According to PBE+D3(BJ), HfSSe (P3̄m1) (at 4 GPa) has a change in volume of -8.199 %. At the PBE level, Ga6AsSb5 (Cm) (remark: doubtful: it includes the strain energy of another functional's geometry) shows an energy of formation of -0.2 eV per atom. According to PET-OMAD-S (machine-learned potential), gallium(III) antimonide has a volume of 29 Å³ per atom. According to PBE, La3Sn4 (Cmcm) (-0.75% uniaxial strain along [010]) has a lattice constant a of 4.594 Å, a lattice constant b of 11.90 Å, a lattice constant c of 16.05 Å, a density of 6.747 g/cm³, a mean distance to the nearest neighbour of 3.145 Å and a shortest distance from La to its first shell of neighbours of 3.225 Å. When La3Sn4 (Cmcm) is measured, a = 4.514, b = 11.904, c = 15.838 Å (single crystal, single-crystal X-ray diffraction, on the paper's own axes). According to WC, lead zirconate titanate 50/50 (P4/mmm) (remark: doubtful) has a hole mass (harmonic mean over directions) of 1.642 m_e. According to Stillinger-Weber (force field), ordered ZnS₀.₅Te₀.₅ (P3m1) ((112̄0) in-plane biaxial strain of -1.5%) has a lowest optical phonon at the zone centre (negative if imaginary) of 84.10 cm⁻¹. At the PET-OMat-S (machine-learned potential) level, Ba₃Sr₃Mn₂N₆ (P6̄) (remark: without LO-TO splitting) shows a top optical phonon of 745 cm⁻¹. According to PBE, Co₂Ni₂GeSi (P6̄m2) has a density of 8.235 g/cm³, a mean distance to the nearest neighbour of 2.339 Å, a lattice constant a of 3.940 Å, a lattice constant c of 5.038 Å and a mean distance from the Co site to its 14 nearest neighbours of 2.589 Å. According to PBEsol, MoSiC₂ (P4̄m2) has a volume of 12 Å³ per atom. According to r²SCAN, ordered In₀.₇₅Al₀.₂₅P (Cm) (keeping the Ga₃AlP₄ lattice) has a hole mass (harmonic mean over directions) of 0.285 m_e. At the PET-OMat-S (machine-learned potential) level, ordered In₀.₅Ga₁.₅O₃ (Cm) ((010) in-plane biaxial strain of -1%) shows a volume of 12 Å³ per atom. According to MACE-MPA-0 (machine-learned potential), Fe₂MnNi (P4/mmm) has a volume of 11 Å³ per atom. According to LDA, Ta₃Co₈Al (C2/m) (at 1.5 GPa) has a theoretical band gap of 0.0 eV. According to PBEsol, SnSi6C3 (Cm) (+5.4% shear strain between [100] and [010]) has a density of states within about 0.2 eV of the Fermi level of 0.223 states/eV per atom, an energy relative to the unstrained cell of 6.143 meV/atom and a shear stress of 2.717 GPa. According to r²SCAN, a 2D slab of vanadium(IV) sulfide (isotropic in-plane strain of +1.6%) (remark: doubtful: a missing or small moment may come from starting with too little spin, or none) has a work function of 5.7 eV. According to PW91, TaSTe (F4̄3m) (remark: doubtful) has a density of states within about 0.4 eV of the Fermi level of 0.656 states/eV per atom.